Simulation summary

Nd2Rh3Ge5 in Ibam, no. 72; r²SCAN; average volume per atom 18.3 Å3/atom [lab value: Nd2Rh3Ge5 (C2/c): volume = 18.14 Å³/atom (diffraction)]
Pd13B2 in P-1, no. 2; r²SCAN; plasma energy ħω_p 4.20 eV; RMS Fermi velocity 3.59 ×10⁵ m/s; ρ·λ 12.3 ×10⁻¹⁶ Ω m²; plasma frequency along the direction where it is lowest 3.83 eV; max. plasma freq. 4.46 eV; resistivity × MFP along the best axis 11.0 ×10⁻¹⁶ Ω m²
Ba2AuZn4Al3 in P-4m2, no. 115; r²SCAN; Im ε_inter at ħω = 0.5 eV 65; Im ε_inter at ħω = 0.75 eV 45; Im ε_inter at ħω = 1 eV 33; Im ε_inter at ħω = 1.25 eV 22; Im ε_inter at ħω = 1.5 eV 21; Im ε_inter at ħω = 2 eV 18
RuP3O9 in P-1, no. 2; r²SCAN; single-crystal elastic constant C11 74.3 GPa; single-crystal elastic constant C12 9.2 GPa; single-crystal elastic constant C13 18.2 GPa; single-crystal elastic constant C22 49.5 GPa; single-crystal elastic constant C23 3.3 GPa; single-crystal elastic constant C33 73.3 GPa
Nb2V3Ir in P6_3/mmc, no. 194; r²SCAN; mean imaginary dielectric constant ε₂ due to interband transitions at wavelengths of 800 to 2500 nm 49
Y3Mg3PdCuAl in P-6, no. 174; r²SCAN; unscreened Drude plasma frequency ħω_p 3.57 eV; smallest eigenvalue of the unscreened plasma frequency tensor 2.69 eV; lowest plasmon frequency 12.09 eV; plasmonic quality factor −ε1/ε2 at 633 nm 0.35; solar-weighted absorptance of an optically thick sample 36 %; visible light transmission (VLT) through a 10 nm film 27 %
C6H3N3O9 in P21; r2SCAN+rVV10; mean net atomic charge of C from Bader analysis 0.59 e; mean net atomic charge of H from Bader analysis 0.66 e; mean net atomic charge of O from Bader analysis -0.72 e; mean net atomic charge of N from Bader analysis 0.31 e
YSnTe in P4/nmm; r2SCAN+rVV10; density of electronic states at εF 0.46 per eV per atom